DFT results

Task: estimate the r²SCAN result for Y$_5$Ni$_2$Bi (I4/mcm).
Answer: volume 25.0 Å³/atom

Q: What does r²SCAN give for MgAlBO$_4$ (Pc)?
A: The volume is 8.6 Å³/atom.
Experiment gives MgAlBO4 (Pnma) a volume of 8.66 Å³/atom (diffraction).

Task: estimate the r²SCAN result for Mo$_2$CoAs$_3$ (P6$_3$/mmc).
Answer: volume 15.3 Å³/atom

Task: estimate the r2SCAN+rVV10 result for Cs$_2$CaSnBr$_6$ (P2$_1$/c).
Answer: volume 37.0 Å³/atom

Q: What does PBEsol give for Zr$_3$Ir$_3$GaSi$_2$ (P$\bar{6}$2m)?
A: The volume is 16.0 Å³/atom.

Q: What does r²SCAN give for Pd30Zn4As (Pmmm)?
A: The volume is 14.8 Å³/atom.

Q: What does HSE06 give for BaZn$_2$N$_2$ (P$\bar{3}$m1)?
A: The volume is 14.7 Å³/atom.

Q: What does r2SCAN+rVV10 give for NiRhTe (P4/nmm)?
A: The volume is 15.7 Å³/atom.

Q: What does r²SCAN give for Rb$_2$CaSbO$_3$F$_3$ (R3m)?
A: The volume is 15.9 Å³/atom.

Task: estimate the r2SCAN+rVV10 result for Al$_2$VTe$_4$ (P$\bar{3}$m1).
Answer: volume 29.9 Å³/atom

Q: What does HSE06 give for Ga24B8N31F (P1)?
A: The volume is 10.6 Å³/atom.

Q: What does r2SCAN+U give for La$_7$Cu$_{16}$TaO$_{32}$ (P2)?
A: The volume is 11.7 Å³/atom.

Task: estimate the r2SCAN+rVV10 result for Cs$_2$NaScH$_6$ (Fm$\bar{3}$m).
Answer: volume 17.8 Å³/atom

Q: What does r²SCAN give for Sc$_3$Ta$_2$Pb$_2$B$_8$ (P$\bar{6}$m2)?
A: The volume is 12.6 Å³/atom.

Task: estimate the PBE0 result for YZnF$_5$ (C2/c).
Answer: volume 14.7 Å³/atom

Q: What does r2SCAN+rVV10 give for K$_3$TlNbO$_3$F$_3$ (I4mm)?
A: The volume is 17.0 Å³/atom.

Task: estimate the r²SCAN result for SrNb$_3$O$_6$ (P$\bar{6}$).
Answer: volume 14.3 Å³/atom

Q: What does r²SCAN give for LiBaMgAlSiN$_4$ (I$\bar{4}$)?
A: The volume is 12.1 Å³/atom.

Q: What does r2SCAN+rVV10 give for Cs$_2$RbCuWSeS$_4$ (P2$_1$/m)?
A: The volume is 33.2 Å³/atom.

Q: What does r2SCAN+rVV10 give for In$_7$As$_5$Te$_3$ (R3m)?
A: The volume is 30.4 Å³/atom.

Q: What does r²SCAN give for ScAl$_2$Si$_2$ (P$\bar{3}$m1)?
A: The volume is 18.4 Å³/atom.

Q: What does HSE06 give for Mg5Mn2O8 (Immm)?
A: The volume is 10.0 Å³/atom.

Task: estimate the r2SCAN+rVV10 result for NaIn5Se8 (F-43m).
Answer: volume 26.7 Å³/atom

Q: What does r²SCAN give for Ta$_7$Ru$_{16}$Al$_9$ (P4/mmm)?
A: The volume is 14.4 Å³/atom.